DFT results

cupric oxide (space group P42/mmc) by r²SCAN → average volume per atom 11 Å³/atom [experimental value: CuO (C2/c): volume 9.85 Å³/atom (diffraction)]
hcp Ga (space group P63/mmc) by r²SCAN → average volume per atom 18 Å³/atom [experimental value: Ga (Cmcm): volume 18.68 Å³/atom (257 K, diffraction)]
Sc2Mg3Cd3 (space group P-4m2) by r²SCAN → average volume per atom 21 Å³/atom
InPbPSe (space group P3m1) by rev-vdW-DF2 → average volume per atom 30 Å³/atom
InBr (space group P4/nmm) by optB86b-vdW → average volume per atom 31 Å³/atom [experimental value: InBr (Cmcm): volume 32.67 Å³/atom (diffraction)]
Ca3Rh2Cd4 (space group P-62m) by r²SCAN → average volume per atom 23 Å³/atom
Au4Hg3 (space group R-3m) by r²SCAN → average volume per atom 21 Å³/atom
ScPd3Be (space group Pm-3m) by r²SCAN → average volume per atom 15 Å³/atom
MgPb2H (space group P-3m1) by r²SCAN → average volume per atom 21 Å³/atom
Zr6IrBi2 (space group P-62m) by r²SCAN → average volume per atom 23 Å³/atom
Rb2GaF7 (space group P4/mmm) by HSE06 → average volume per atom 18 Å³/atom
Cs2KAsF6 (space group Fm-3m) by r²SCAN+rVV10 → average volume per atom 19 Å³/atom